First-principles data

## monoclinic PbZrTa2Se8 (space group #8)
DFT-PBEsol results
ρ_calc: 6.407 g cm⁻³
average distance from each atom to its closest neighbor: 2.500 angstrom
a-axis lattice constant: 19.07 angstrom
unit cell dimension b: 4.947 angstrom
c-axis lattice parameter: 7.281 angstrom
β angle of the conventional unit cell: 102.8 deg

## tetragonal SrCaZr2O6 (space group #99)
DFT-r2SCAN results
ρ_calc: 4.718 g cm⁻³
average distance from each atom to its closest neighbor: 2.134 angstrom
a-axis lattice constant: 4.100 angstrom
c-axis lattice parameter: 8.504 angstrom
mean Zr-site bond distance (CN = 6): 2.089 angstrom

## TaWTe4 (space group P-6m2)
rev-vdW-DF2 results
ρ_calc: 9.154 g cm⁻³
average distance from each atom to its closest neighbor: 2.775 angstrom
a-axis lattice constant: 3.618 angstrom
c-axis lattice parameter: 14.01 angstrom
mean Ta-site bond distance (CN = 6): 2.795 angstrom

## rock-salt NaBr (space group Fm-3m), -3.6% biaxial strain in the (001) plane
DFT-PBEsol results
ρ_calc: 3.463 g cm⁻³
average distance from each atom to its closest neighbor: 2.860 angstrom
smallest first-neighbour distance of sodium: 2.860 angstrom
longest Na–neighbour distance in the first coordination sphere: 3.015 angstrom
strain perpendicular to the (001) plane: 1.627 %
observed: unstrained NaBr (B1, Fm-3m): density 3.202 g/cm³

## Cs3NbO8 (space group I-42m)
DFT-PBEsol results
ρ_calc: 4.624 g cm⁻³
average distance from each atom to its closest neighbor: 1.894 angstrom
a-axis lattice constant: 7.372 angstrom
c-axis lattice parameter: 8.188 angstrom
average first-shell bond length around the Cs site: 3.182 angstrom
observed: a = 7.395 Å (powder X-ray diffraction)

## rhombohedral GeSn5N8 (space group #166)
DFT-PBEsol results
ρ_calc: 7.277 g cm⁻³
average distance from each atom to its closest neighbor: 2.080 angstrom
a-axis lattice constant: 6.319 angstrom
c-axis lattice parameter: 15.41 angstrom
average first-shell bond length around the Sn site: 2.145 angstrom

## ZnGeN2 (space group R-3m)
DFT-PBE results
ρ_calc: 6.987 g cm⁻³
average distance from each atom to its closest neighbor: 2.102 angstrom
a-axis lattice constant: 2.991 angstrom
mean Zn-site bond distance (CN = 6): 2.245 angstrom

## tetragonal Pb2ZrTiO6 (space group #99)
DFT-PBE results
ρ_calc: 7.559 g cm⁻³
average distance from each atom to its closest neighbor: 2.047 angstrom
a-axis lattice constant: 5.673 angstrom
c-axis lattice parameter: 4.434 angstrom
minimum pair distance r_min around Pb sites: 2.534 angstrom

## Li2TaNbSe6 (space group R3)
DFT-PBEsol results
ρ_calc: 5.886 g cm⁻³
average distance from each atom to its closest neighbor: 2.511 angstrom
a-axis lattice constant: 6.410 angstrom
c-axis lattice parameter: 18.11 angstrom
mean Se-site bond distance (CN = 4): 2.609 angstrom

## InGaAl6N8 (space group C2/m)
DFT-PBEsol results
ρ_calc: 5.258 g cm⁻³
average distance from each atom to its closest neighbor: 2.012 angstrom
a-axis lattice constant: 9.298 angstrom
unit cell dimension b: 4.185 angstrom
c-axis lattice parameter: 8.318 angstrom
β angle of the conventional unit cell: 116.5 deg

## Ge2S3Te (space group P3m1)
PBE+D3(BJ) results
ρ_calc: 4.847 g cm⁻³
average distance from each atom to its closest neighbor: 2.511 angstrom
a-axis lattice constant: 3.435 angstrom
c-axis lattice parameter: 12.37 angstrom
mean Ge-site bond distance (CN = 6): 2.563 angstrom

## CdCrSeTe (space group R3m)
DFT-PBEsol results
ρ_calc: 5.504 g cm⁻³
average distance from each atom to its closest neighbor: 2.594 angstrom
a-axis lattice constant: 4.342 angstrom
c-axis lattice parameter: 20.57 angstrom
mean Cr-site bond distance (CN = 4): 2.569 angstrom